Calculated properties

Task: estimate the r2SCAN with spin-orbit coupling result for Pt$_2$PbTe$_3$ (space group P3m1, trigonal).
Answer: average spin splitting at the Fermi level (r2SCAN) 146 meV

Measurements on SrAg2GeS4 (tetragonal Ag2BaGeS4 type, I-42m) find a band gap of 1.73 eV (powder, diffuse reflectance).
Task: estimate the hybrid DFT (HSE06) result for SrAg$_2$GeS$_4$ (space group I222, orthorhombic).
Answer: calculated band-gap energy 1.41 eV

Task: estimate the DFT (r2SCAN) result for Mo$_2$HfO$_8$ (space group I$\bar{4}$m2, tetragonal) (remark: without LO-TO splitting).
Answer: highest Γ-point phonon frequency 991 cm⁻¹

Task: estimate the DFT (r2SCAN) result for RhO(OH) (space group R3m).
Answer: calculated density 6.08 g/cc and E$_{coh}$ per atom 4.34 eV per atom

Q: What does r2SCAN+rVV10 give for Bi$_3$LiO$_4$Cl$_2$ (space group Amm2, orthorhombic)?
A: The net magnetic moment μ is 0.00 Bohr magnetons per atom.

Task: estimate the r2SCAN+rVV10 result for AlAgCl$_4$ (space group I$\bar{4}$, tetragonal).
Answer: net magnetic moment μ 0.00 Bohr magnetons per atom

Q: What does r2SCAN+U give for NiLi$_2$F$_4$ (space group Pbam, orthorhombic) (remark: the magnetic order is undecided)?
A: The net magnetic moment μ is 0.00 Bohr magnetons per atom.

Q: What does HSE06 with spin-orbit coupling give for Cd3IBr5 (space group Pmn21)?
A: The energy gap E$_g$ from the HSE06 hybrid functional with spin–orbit interaction is 2.57 eV, the valence-band-edge spin splitting calculated with HSE06 is 105 meV, the Rashba parameter at the valence band maximum (HSE06) is 1.14 eV Å, the single-axis spin fraction at the valence band edge in HSE06 is 100 %, the HSE06-calculated overall uniaxial share of spin polarisation at the valence band edge is 100 % and the HSE06 spin-splitting energy ΔE at the CBM is 0.000 meV.

Task: estimate the r2SCAN+rVV10 result for VKF$_6$ (space group R$\bar{3}$, rhombohedral).
Answer: lowest optical phonon frequency 79 cm⁻¹, highest Γ-point phonon frequency including LO–TO splitting 763 cm⁻¹ and vibrational frequency of potassium moving in phase with its own copies 124 cm⁻¹

Q: What does DFT (r2SCAN) give for BiAuCs$_2$ (space group Cmcm, orthorhombic) (temperature: 600, doping: 19)?
A: The conductivity mass of electrons (n = 10¹⁹ cm⁻³, T = 600 K) is 0.70 m₀, the N$_v$*K* (n-type, 10¹⁹ cm⁻³, 600 K) is 2.3, the peak thermoelectric power factor (PF) for electrons along the most favorable axis at 600 K with a constant relaxation time of 10 fs is 45.8 μW/(cm K²), the hole conductivity effective mass at 600 K and a carrier concentration of 10¹⁹ cm⁻³ is 2.81 m₀, the complexity factor at 600 K under 10¹⁹ cm⁻³ hole doping is 0.90 and the doping-optimized p-type power factor along the most favorable axis at 600 K for a 10 fs scattering time is 48.6 μW/(cm K²).

Task: estimate the linear response in r2SCAN result for IrMg$_2$H$_6$ (space group Fm$\bar{3}$m, cubic).
Answer: λ$_e$-ph 2.50

Q: What does r2SCAN+rVV10 give for BeBiF$_5$ (space group P1, triclinic)?
A: The calculated band-gap energy is 5.67 eV.

Q: What does r2SCAN+rVV10 give for Tl3MoO4(HSeO3)·2H2O (space group P1)?
A: The calculated smallest direct gap is 3.71 eV.

Q: What does DFT (r2SCAN) give for GaTl$_3$Ba$_2$ (space group P3m1, trigonal)?
A: The net magnetic moment μ is 0.00 Bohr magnetons per atom.

Task: estimate the DFT (PBEsol) result for Ga2SnSiS6 (space group P1).
Answer: calculated density 3.52 g/cc

Task: estimate the r2SCAN, for the best-conducting or the mean polarisation result for CdPt$_2$Y (space group Fm$\bar{3}$m, cubic) (remark: above a zero of ε1 at 2.97 eV that is too damped to count).
Answer: first plasmon energy E$_p$ (best-conducting or mean polarisation) 11.45 eV

Q: What does r2SCAN, of the electrons alone, at long wavelengths give for Li4ScSeBr5 (space group C2/m)?
A: The refractive index is 1.997 and the refractive index anisotropy (Δn) is 0.241.

Q: What does r2SCAN+rVV10 give for Lu2Ir2Ge (space group Immm)?
A: The max. eigenvalue of the ω$_p$ tensor is 6.08 eV and the plasma frequency anisotropy (ω$_p$,max − ω$_p$,min) is 2.64 eV.

Q: What does DFT (r2SCAN) give for RhPS (space group R3, rhombohedral) (temperature: 300)?
A: The relative weight of four-phonon processes in the scattering of heat-conducting phonons at 300 K (r2SCAN Boltzmann transport) is 2 % and the Λ$_{50}$ at 300 K (phonon BTE, r2SCAN) is 192.6 nm.

Task: estimate the r2SCAN+D4 result for BiAgSeS (space group Pmn2$_1$, orthorhombic).
Answer: calculated density 7.48 g/cc

Task: estimate the HSE06 with spin-orbit coupling result for SrP$_2$ (space group P2$_1$/m, monoclinic).
Answer: spin–orbit lowering of the HSE06 gap E$_g$ 0.00 eV

Q: What does DFT (r2SCAN) give for AsSeI (space group P3m1)?
A: The net magnetic moment μ is 0.00 Bohr magnetons per atom.

Q: What does hybrid DFT (HSE06) give for In$_4$Mg$_5$Li$_6$Cl$_{20}$ (space group I4/mmm, tetragonal)?
A: The calculated smallest direct gap is 4.49 eV.

Q: What does DFT (r2SCAN) give for Na4Al3Si3O12Cl (space group P-43n)?
A: The optical dielectric constant calculated with r2SCAN is 2.21.